Simulation summary

rutile SnO2, (110) in-plane biaxial strain of +2% by GW (G0W0 from PBEsol) => calculated minimum direct energy gap 2.021 eV [experiment: SnO2 (P42/mnm): band gap 3.6 eV (n-type)]
GeBi2Te4, atomically thin sheet, biaxially strained in plane by +2% by GGA-PBEsol (remark: doubtful) => conduction band minimum below the vacuum level 5.2 eV
orthorhombic Cd2SnGeAs4 (space group Fmm2, orthorhombic) by GGA-PBEsol => total energy with respect to the I-4-ordered phase 35.81 meV per atom
D019 MoRh3 (space group P63/mmc) by GGA-PBEsol => density of electronic states g(E) within roughly 0.2 eV on either side of the Fermi level 0.841 states/eV per atom
In2O3 (space group Pbcn) by r²SCAN => lattice constant a 7.991 angstrom, b-axis lattice constant 5.527 angstrom, unit cell dimension c 5.622 angstrom, density 7.427 g/cm3, average nearest-neighbor distance 2.146 angstrom, minimum nearest-neighbour distance for In 2.139 angstrom [experiment: a = 7.929, b = 5.482, c = 5.59 Å (powder, on the paper's own axes); In2O3 (phase not stated): density 7.179 g/cm³ (cubic)]
cubic PbTiO3 (space group Pm-3m, cubic), relaxed from Pmmm by SCAN => total energy with respect to the P4mm structure 28.65 meV per atom
rhombohedral VTiCN (space group R3m, rhombohedral), -1% strain applied along the [0001] axis by PET-OMAD-S (machine-learned potential) => E_strained − E_unstrained 1.079 meV per atom, uniaxial stress σ (positive in tension) -3.846 GPa
hexagonal tungsten selenide WSe2 (space group P63/mmc, hexagonal), fixed WS2 cell by rVV10 => calculated band gap 0.7 eV [experiment: unstrained WSe2 (2H, P63/mmc): band gap 1.3 eV (time-resolved ARPES)]
tetragonal Li3SbTe4 (space group I-42m, tetragonal) by GGA-PBE => calculated band gap 0.7 eV
ThAu2 (space group P6/mmm) by LDA => E_f -0.8 eV atom⁻¹
monoclinic LiInBr2I2 (space group P2/m, monoclinic), (100) in-plane biaxial strain of +2% by PBE+D3(BJ) => maximum distance from I to its first-shell neighbors 2.967 angstrom, (100) out-of-plane strain -1.079 %
orthorhombic SnHfSi2O8 (space group Cmmm, orthorhombic) by r²SCAN => harmonic mean of the directional hole effective masses 1.557 mₑ, shear modulus (VRH average) 140.9 GPa, VRH-averaged elastic modulus E 358.3 GPa